Computed values

formula; symmetry; system; theory; remark; result; measured
ordered ZrSnS₃.₅Se₀.₅; #156; -; rVV10; without LO-TO splitting; top optical phonon 328 cm⁻¹; -
Ta₃Ru₄Cu; #47; -; mBEEF; -; density of states within about 0.2 eV of the Fermi level 0.308 states/eV per atom; -
C2H6Br5SeTa; Cmc21; -; PET-OMat-S+D3(BJ) (machine-learned potential); -; lowest optical phonon at the zone centre (negative if imaginary) 16.89 cm⁻¹; -
NaPbCoH₆; #216; -; MACE-MPA-0 (machine-learned potential); -; volume 10.6 Å³ per atom; -
ordered Al₀.₂₅In₀.₁₂₅Ga₀.₆₂₅As₀.₈₇₅Sb₀.₁₂₅; #6; -1% uniaxial strain along [001]; DFT (PBEsol); -; volume 24.2 Å³ per atom; -
FeB₄; #58; -; r2SCAN meta-GGA; -; "lattice constant a 4.515 Å; lattice constant b 5.254 Å; lattice constant c 3.001 Å; density 4.623 g/cm³; mean distance to the nearest neighbour 1.755 Å; shortest distance from B to its first shell of neighbours 1.696 Å"; a = 4.579, b = 5.298, c = 2.999 Å (orthorhombic Pnnm, single crystal X-ray diffraction, on the paper's own axes)
Ta₂RuPt; #65; -0.8% uniaxial strain along [001]; r2SCAN meta-GGA; -; "longest distance from Pt to its first shell of neighbours 2.914 Å; mean transverse strain 0.291 %"; -
body-centered tetragonal NbO₂; #88; -; DFT (PBEsol); -; hole mass (harmonic mean over directions) 2.048 m_e; -
BaAl2Fe2O7; P63/m; at 4.5 GPa; r2SCAN meta-GGA; -; mean electron mass 3.68 electron masses; -
HfZrTaO6; Cmmm; -; AM05; -; density of states within about 0.4 eV of the Fermi level 0.514 states/eV per atom; -
CsKInBi; #160; -; DFT (PBEsol); -; mean electron mass 0.44 electron masses; -
CaLaRu₄Ge₄; #123; -; HSEsol; -; calculated band gap 0.00 eV; -
WMoRuCo; Pmm2; -; SevenNet-l3i5 (machine-learned potential); -; lowest optical phonon at the zone centre (negative if imaginary) -29.69 cm⁻¹; -
W₇Ni; #229; -; DFT (PBEsol); -; lowest optical phonon at the zone centre (negative if imaginary) -63.64 cm⁻¹; -
ReVS₂Se₂; #187; -; vdW-DF-cx; -; "density of states within about 0.2 eV of the Fermi level 0.879 states/eV per atom; largest spin moment on one atom 0.000 μB"; -
TaW₃Cu₂; #65; -; DFT (PBEsol); -; energy of formation 0.21 eV per atom; -